DFT results

InGaSe2 (space group R3m) was studied in PET-OMAD-S+D3(BJ) (machine-learned potential), where its Voigt–Reuss–Hill shear modulus equals 18.03 GPa, its polycrystalline Young's modulus (Hill) equals 46.40 GPa, its elastic constant C11 equals 79.35 GPa, its elastic constant C12 equals 27.35 GPa, its elastic constant C13 equals 16.60 GPa and its elastic constant C33 equals 54.45 GPa. The point defect Mo_In in GaInO3 (space group R3c) (Mo doping level: 25%) was studied in GGA-PBE, where its net μ_spin per cell equals 2.951 μ_B and its maximum local spin moment equals 2.277 μ_B. Within SevenNet-0 (machine-learned potential), ZrHfGe2O8 (space group P2) is found to have a Voigt–Reuss–Hill shear modulus of 35.86 GPa, a polycrystalline Young's modulus (Hill) of 100.4 GPa, a highest phonon frequency at q = 0 for the cell used in the calculation of 821.7 cm-1, a polycrystalline Poisson's ratio ν (Hill average) of 0.400, a longitudinal wave speed cL in a polycrystal of 6.011 km s⁻¹ and a polycrystalline transverse sound velocity of 2.454 km s⁻¹. Within GGA-PBE, the (11-20) surface of Cd5S3Se2 (space group R3m) (4.3 Å film) is found to have a calculated bandgap of 2.02 eV. The point defect V_Th (q = 0) (18-fold site) in Ni17Th2 (space group P63/mmc) (38-atom supercell) was studied in GGA-PBEsol, where its N(E) within ~0.4 eV of EF equals 1.481 states/eV per atom, its spin polarization around the Fermi energy equals -41.42 %, its net μ_spin per cell equals 13.11 μ_B and its maximum local spin moment equals 0.497 μ_B. Within HSEsol, the (100) surface of theta-Al2O3 (space group C2/m) (17.4 Å film) is found to have an EA of 2.26 eV. In experiments on Al2O3 (amorphous), the electron affinity is 3 eV. ZnCdMg2S2O2 (space group Pm) was studied in r²SCAN, where its harmonic mean of the directional hole effective masses equals 0.698 m0. The (010) surface of InSn (space group C2/m) (11.3 Å film) was studied in AM05 (remark: doubtful: the average over energy may be far from the value at the Fermi level itself, and can even change the other way), where its N(E) within ~0.2 eV of EF equals 0.518 states/eV per atom. Within HSE06, rutile TiO2 (space group P42/mnm) is found to have a calculated smallest valence-to-conduction band gap at the same k-point of 3.462 eV. As measured, it has a smallest direct gap of 3.2 eV (rutile). The (010) surface of MgCdZnO3 (space group Cm) (8.3 Å film) was studied in r²SCAN+D3(BJ) (remark: doubtful: it includes the strain energy of another functional's geometry), where its surface energy σ equals 1.32 J m-2. The (100) surface of LaSi (space group Cmcm) (9.2 Å film) was studied in GGA-PBE, where its N(E) within ~0.2 eV of EF equals 0.894 states/eV per atom. the wolframite-type scandium niobate(0 0 1) surface (10.1 Å slab) was studied in HSE06, where its calculated bandgap equals 4.58 eV. Experiment gives bulk ScNbO4 (monoclinic wolframite-type, P2/c) a band gap of 4.8 eV (powder, UV-vis diffuse reflectance). Within GGA-PBEsol, the AlAgCo(11-20) surface (space group P3m1) (4.2 Å slab) is found to have a N(E) within ~0.2 eV of EF of 0.948 states/eV per atom, a spin polarization around the Fermi energy of -36.24 % and a maximum local spin moment of 1.687 μ_B. Ni6PdCoGe4Si4 (space group Cm) was studied in LDA (remark: doubtful: it includes the strain energy of another functional's geometry), where its heat of formation equals -0.46 eV/atom. The point defect V_Al (q = 0) (site 1 of 3) in Al3GaN4 (space group P3m1) (32-atom supercell) was studied in r²SCAN, where its net μ_spin per cell equals 3 μ_B and its maximum local spin moment equals 0.505 μ_B. Within GGA-PBEsol, the AlGaInN3(1 0 0) surface (space group P21) (14.7 Å slab) is found to have a calculated bandgap of 1.47 eV.